Computed values

Sn₃CuHf₅ (P6₃/mcm, no. 193); GGA-PBEsol; unit cell dimension a: 8.485 angstrom; c: 5.751 angstrom; volumetric mass density: 12.15 g/cm³; average nearest-neighbour interatomic distance: 2.785 angstrom; smallest first-neighbour distance of hafnium: 2.651 angstrom; distance from hafnium to the furthest atom in its first coordination sphere: 3.064 angstrom; vs measured: a = 8.51 Å (X-ray powder diffraction)
MnCuP (P6̄2m, no. 189); GGA-PBEsol; unit cell dimension a: 5.967 angstrom; c: 3.314 angstrom; volumetric mass density: 7.287 g/cm³; average nearest-neighbour interatomic distance: 2.264 angstrom
Sr2ZrTiO6 (I4/m); GGA-PBEsol; unit cell dimension a: 5.618 angstrom; c: 8.085 angstrom; volumetric mass density: 5.340 g/cm³; average nearest-neighbour interatomic distance: 2.099 angstrom; smallest first-neighbour distance of strontium: 2.594 angstrom; distance from strontium to the furthest atom in its first coordination sphere: 3.099 angstrom
HfO₂ (P4₂/nmc, no. 137), (001) biaxial strain, ε = -1.6%; GGA-PBEsol; unit cell dimension a: 3.495 angstrom; c: 5.169 angstrom; volumetric mass density: 11.07 g/cm³; average nearest-neighbour interatomic distance: 2.041 angstrom; smallest first-neighbour distance of hafnium: 2.041 angstrom; distance from hafnium to the furthest atom in its first coordination sphere: 2.041 angstrom; vs measured: unstrained HfO2 (phase not stated): density 10.2 g/cm³
Zr₂CS MAX phase; r2SCAN meta-GGA; unit cell dimension a: 3.428 angstrom; c: 12.20 angstrom; volumetric mass density: 6.061 g/cm³; average nearest-neighbour interatomic distance: 2.418 angstrom; vs measured: a = 3.4, c = 12.13 Å (MAX phase), density 6.2 g/cm³ (theoretical density from lattice parameters)
HfCrAgS₄ (P2/m, no. 10), uniaxial strain ε = +1.6% along [100]; GGA-PBEsol; unit cell dimension a: 6.102 angstrom; b: 3.528 angstrom; c: 6.311 angstrom; volumetric mass density: 5.704 g/cm³; average nearest-neighbour interatomic distance: 2.462 angstrom; smallest first-neighbour distance of hafnium: 2.511 angstrom
In₆Sb₅N (P31m, no. 157), (0001) biaxial strain, ε = -1.2%; r2SCAN meta-GGA; unit cell dimension a: 7.583 angstrom; c: 7.316 angstrom; volumetric mass density: 5.979 g/cm³; average nearest-neighbour interatomic distance: 2.538 angstrom; smallest first-neighbour distance of nitrogen: 2.189 angstrom; distance from nitrogen to the furthest atom in its first coordination sphere: 2.214 angstrom
CoNi4Si10 (Immm), -1.2% biaxial strain in the (001) plane; GGA-PBEsol; unit cell dimension a: 3.754 angstrom; b: 5.276 angstrom; c: 19.18 angstrom; volumetric mass density: 5.023 g/cm³; average nearest-neighbour interatomic distance: 2.297 angstrom; smallest first-neighbour distance of silicon: 2.292 angstrom
Sn₂LaRbO₆ (P4/mmm, no. 123); GGA-PBEsol; unit cell dimension a: 4.072 angstrom; c: 8.197 angstrom; volumetric mass density: 6.817 g/cm³; average nearest-neighbour interatomic distance: 2.196 angstrom
NbScO₄ (P4̄m2, no. 115), pressurized to 16 GPa; GGA-PBE; unit cell dimension a: 3.449 angstrom; c: 5.048 angstrom; volumetric mass density: 5.583 g/cm³; average nearest-neighbour interatomic distance: 2.000 angstrom; smallest first-neighbour distance of oxygen: 1.968 angstrom; distance from oxygen to the furthest atom in its first coordination sphere: 2.032 angstrom
SrCr2Sn3 (P21212); GGA-PBE; unit cell dimension a: 5.999 angstrom; b: 6.003 angstrom; c: 8.325 angstrom
Ti4MnTl2 (I4/mcm); GGA-PBE; unit cell dimension a: 10.44 angstrom; c: 5.084 angstrom
Cd₃AgAu₃Co (P4mm, no. 99); GGA-PBE; unit cell dimension a: 4.266 angstrom; c: 7.987 angstrom; volumetric mass density: 12.51 g/cm³; average nearest-neighbour interatomic distance: 2.878 angstrom
Sn2S3Te (C2), at 0.5 GPa; r2SCAN meta-GGA; unit cell dimension a: 11.70 angstrom; b: 5.858 angstrom; c: 6.104 angstrom; volumetric mass density: 4.122 g/cm³; average nearest-neighbour interatomic distance: 2.470 angstrom; smallest first-neighbour distance of sulfur: 2.417 angstrom
MnCdSe₂ (C2/m, no. 12), (010) biaxial strain, ε = +1%; GGA-PBEsol; unit cell dimension a: 14.51 angstrom; b: 3.829 angstrom; c: 6.831 angstrom; volumetric mass density: 6.447 g/cm³; average nearest-neighbour interatomic distance: 2.710 angstrom; smallest first-neighbour distance of selenium: 2.671 angstrom
ordered Ge₀.₅Si₀.₅O₂ (I4̄, no. 82), (001) biaxial strain, ε = -3%; GGA-PBEsol; unit cell dimension a: 4.824 angstrom; c: 7.617 angstrom; volumetric mass density: 3.086 g/cm³; smallest first-neighbour distance of silicon: 1.641 angstrom; distance from silicon to the furthest atom in its first coordination sphere: 1.641 angstrom; strain perpendicular to the (001) plane: 2.143 %
FeCuOTe (P4/nmm, no. 129); rev-vdW-DF2; unit cell dimension a: 3.879 angstrom; c: 9.550 angstrom; volumetric mass density: 6.077 g/cm³; average nearest-neighbour interatomic distance: 2.287 angstrom; smallest first-neighbour distance of copper: 2.622 angstrom; distance from copper to the furthest atom in its first coordination sphere: 2.743 angstrom
GaCuO₂ (I4mm, no. 107), pressurized to 12 GPa; r2SCAN+D3(BJ); unit cell dimension a: 3.856 angstrom; c: 5.822 angstrom; volumetric mass density: 6.341 g/cm³; average nearest-neighbour interatomic distance: 1.942 angstrom; smallest first-neighbour distance of copper: 1.933 angstrom; distance from copper to the furthest atom in its first coordination sphere: 1.933 angstrom; vs measured: GaCuO2 (R-3m) at ambient pressure: density 6.034 g/cm³ (X-ray)
HfSnO4 (P21/m), P21/m order with 40% unlike pairs; DFT-LDA; unit cell dimension a: 5.842 angstrom; b: 3.422 angstrom; c: 7.127 angstrom; volumetric mass density: 8.985 g/cm³; average nearest-neighbour interatomic distance: 2.040 angstrom; β (conventional cell): 110.5 °
Lu₂La₂Si₃ (P6̄m2, no. 187), pressurized to 1.5 GPa; r2SCAN meta-GGA; unit cell dimension a: 4.633 angstrom; c: 11.23 angstrom; volumetric mass density: 5.664 g/cm³; average nearest-neighbour interatomic distance: 2.734 angstrom; mean distance between the Lu site and its first-shell neighbors: 2.849 angstrom
Heusler LuCu2In (Fm-3m); GGA-PBE; unit cell dimension a: 6.572 angstrom; volumetric mass density: 9.754 g/cm³; average nearest-neighbour interatomic distance: 2.846 angstrom; smallest first-neighbour distance of indium: 2.846 angstrom; distance from indium to the furthest atom in its first coordination sphere: 2.846 angstrom; vs measured: a = 6.509 Å (diffraction)
half-Heusler NiTiSi, uniaxial strain ε = +1.6% along [111]; GGA-PBE; unit cell dimension a: 5.591 angstrom; volumetric mass density: 5.118 g/cm³; average nearest-neighbour interatomic distance: 2.413 angstrom; smallest first-neighbour distance of silicon: 2.412 angstrom; distance from silicon to the furthest atom in its first coordination sphere: 2.448 angstrom; average lateral strain: -0.362 %
Zn₃GeO₄ (R3m, no. 160), (0001) biaxial strain, ε = -1%; rev-vdW-DF2; unit cell dimension a: 3.335 angstrom; c: 30.95 angstrom; volumetric mass density: 5.560 g/cm³; average nearest-neighbour interatomic distance: 1.989 angstrom; smallest first-neighbour distance of oxygen: 1.955 angstrom; distance from oxygen to the furthest atom in its first coordination sphere: 2.029 angstrom
PdPt₇GeSi₇ (Pm, no. 6), uniaxial strain ε = -0.75% along [001]; r2SCAN meta-GGA; unit cell dimension a: 5.639 angstrom; b: 7.245 angstrom; c: 5.949 angstrom; volumetric mass density: 11.89 g/cm³; average nearest-neighbour interatomic distance: 2.423 angstrom; smallest first-neighbour distance of silicon: 2.404 angstrom
W3MoS8 (P-6m2), -3% biaxial strain in the (0001) plane; PBE+D3(BJ); unit cell dimension a: 3.058 angstrom; c: 24.48 angstrom; volumetric mass density: 7.574 g/cm³; average nearest-neighbour interatomic distance: 2.387 angstrom; smallest first-neighbour distance of molybdenum: 2.381 angstrom; distance from molybdenum to the furthest atom in its first coordination sphere: 2.381 angstrom
AlTlPAs (Pmm2, no. 25), pressurized to 1 GPa; GGA-PBE; unit cell dimension a: 4.120 angstrom; b: 4.160 angstrom; c: 5.894 angstrom; volumetric mass density: 5.544 g/cm³; average nearest-neighbour interatomic distance: 2.480 angstrom; average distance from the Tl site to its 4 nearest neighbors: 2.644 angstrom
Sn2SSe3 (P-3m1), +1% uniaxial strain along [1-100]; PBE+D3(BJ); unit cell dimension a: 3.824 angstrom; c: 23.71 angstrom; volumetric mass density: 5.635 g/cm³; average nearest-neighbour interatomic distance: 2.686 angstrom; smallest first-neighbour distance of selenium: 2.715 angstrom; distance from selenium to the furthest atom in its first coordination sphere: 2.731 angstrom
ordered InP₀.₇₅As₀.₂₅ (Amm2, no. 38); GGA-PBE; unit cell dimension a: 4.252 angstrom; b: 8.507 angstrom; c: 12.03 angstrom; volumetric mass density: 4.786 g/cm³; average nearest-neighbour interatomic distance: 2.592 angstrom
CdZn3O4 (Amm2), +0.5% biaxial strain in the (001) plane; GGA-PBE; unit cell dimension a: 3.363 angstrom; b: 6.782 angstrom; c: 9.481 angstrom; volumetric mass density: 5.722 g/cm³; average nearest-neighbour interatomic distance: 2.028 angstrom; smallest first-neighbour distance of zinc: 1.976 angstrom
Ga₄PN₃ (P4̄3m, no. 215), (111) biaxial strain, ε = +2%; GGA-PBEsol; unit cell dimension a: 4.790 angstrom; volumetric mass density: 5.320 g/cm³; average nearest-neighbour interatomic distance: 2.039 angstrom; smallest first-neighbour distance of gallium: 2.008 angstrom; distance from gallium to the furthest atom in its first coordination sphere: 2.240 angstrom; strain perpendicular to the (111) plane: -0.992 %
HfSiO₄ (I4̄m2, no. 119), (001) biaxial strain, ε = +0.75%; DFT-LDA; unit cell dimension a: 3.710 angstrom; c: 9.670 angstrom; volumetric mass density: 6.753 g/cm³; average nearest-neighbour interatomic distance: 1.821 angstrom; smallest first-neighbour distance of silicon: 1.733 angstrom; distance from silicon to the furthest atom in its first coordination sphere: 1.876 angstrom; vs measured: unstrained HfSiO4 (hafnon, I41/amd): density 6.976 g/cm³ (X-ray)
TiAl₂SrO₆ (I4̄2m, no. 121); r2SCAN meta-GGA; unit cell dimension a: 5.198 angstrom; c: 7.320 angstrom; volumetric mass density: 4.793 g/cm³; average nearest-neighbour interatomic distance: 1.958 angstrom